DFT results

HSE12s predicts that SnP (space group Cmc21) has a calculated lowest direct band-gap energy E_dir of 1.280 eV.
r2SCAN predicts that Cd₃Hg₃S₄Te₂ (space group #156) has an enthalpy of formation of -0.43 eV atom⁻¹.
HSE06 gives GeS2 (space group I-42d) a CBM effective mass of 0.74 m₀.
r2SCAN gives TiTa5Ge3 (space group R3) (+1.6% biaxial strain in the (0001) plane) a N(E) within ~0.2 eV of E_F of 0.441 states/eV per atom, an E(ε) − E(0) of 4.322 meV per atom and an avg. in-plane stress (+ = tension) of 2.331 GPa.
HSE06+BSE gives zirconium tungstate (ZrW₂O₈) (space group #164) a lowest direct exciton binding energy of 1.413 eV, an energy of the first bright exciton of 3.805 eV and a refractive index at λ = 589 nm from the Bethe–Salpeter equation of 1.990.
r2SCAN gives Ti3TaNb2GeSi2 (space group Amm2) an average volume per atom of 16.0 Å3/atom.
PET-OMat-S (machine-learned potential) predicts that Heusler TiFe₂Ge has a shear modulus (VRH average) of 126.0 GPa, a Young's modulus (Voigt–Reuss–Hill average) of 314.1 GPa, an elastic stiffness c11 of 377.5 GPa, an elastic stiffness c12 of 120.5 GPa, an elastic stiffness c44 of 124.4 GPa and a Poisson's ratio (Hill) of 0.246.
PET-OMAD-S (machine-learned potential) predicts that In₄PBi₂Sb (space group #82) has an enthalpy of formation of -0.02 eV atom⁻¹.
PET-OMAD-S (machine-learned potential) predicts that Cd4ZnSTe4 (space group R3m) has an enthalpy of formation of -0.40 eV atom⁻¹.
r2SCAN predicts that Ir₅Au (space group #65) (under biaxial strain of -1% in the (100) plane) has an average volume per atom of 14.6 Å3/atom.
r2SCAN predicts that Y₂CoPd₃ (space group #166) has a density of 8.527 g cm⁻³, a mean NN distance of 2.765 Å, a length of lattice vector a of 5.448 Å, a lattice constant c of 12.64 Å and a Co-site bond length averaged over the 6 nearest neighbours of 2.628 Å.
OFR2 predicts that Zr₄NiSi₄ (space group #12) has a N(E) within ~0.2 eV of E_F of 0.558 states/eV per atom.
SevenNet-l3i5 (machine-learned potential) gives Mo₂WCo₅Ni₄ (space group #25) a frequency of the lowest Γ-point optical mode (negative values denote imaginary frequencies) of 84.85 1/cm.
PBE+U gives RbFeAlF₆ (space group #74) an average volume per atom of 14.9 Å3/atom.
r2SCAN predicts that Ti2CuAl2 (space group I4mm) has an average volume per atom of 15.0 Å3/atom.
r2SCAN predicts that W₂NbAl₅ (space group #139) has a bulk modulus B of 167 GPa.
r2SCAN gives A15 tungsten (under uniaxial strain of -0.5% in the [110] direction) a calculated band gap E_g of 0.00 eV. Experimentally, unstrained W (β, Pm-3n) has a band gap of 0 eV (a metal, no gap).
PBEsol+U gives cubic perovskite barium metaplumbate an average volume per atom of 15.7 Å3/atom. Experimentally, BaPbO3 (C2/m) has a volume of 15.47 Å³/atom (diffraction).
LDA predicts that α-SnO (space group P4/nmm) (+2.4% uniaxial strain along [110], other dimensions held) has a calculated lowest direct band-gap energy E_dir of 1.916 eV. Experimentally, unstrained SnO (P4/nmm) has a smallest direct gap of 2.5 eV.
MACE-MPA-0 (machine-learned potential) gives CoAlGe (space group Imma) an average volume per atom of 14.9 Å3/atom.
PBEsol predicts that NiO (space group R-3m) has a harmonic mean of the directional hole effective masses of 0.920 m₀ and a highest spin magnetic moment among all atomic sites of 1.289 Bohr magnetons. Experimentally, it has an ordered moment of 2 μB (rhombohedral, for Ni, neutron diffraction). Experimentally, NiO (rocksalt, Fm-3m) has a hole mass of 6 m_e.
LDA predicts that W₂TiMoTe₈ (space group #156) (under uniaxial strain of -1.6% in the [1-100] direction) has a calculated band gap E_g of 0.00 eV.
PBEsol predicts that Ir₃NiSi₂ (space group #69) has a N(E) within ~0.4 eV of E_F of 0.669 states/eV per atom and a total energy with respect to the P-4m2-ordered phase of 13.18 meV per atom.
LDA predicts that V₂Cr₂Al₅ (space group #71) has a calculated band gap E_g of 0.00 eV.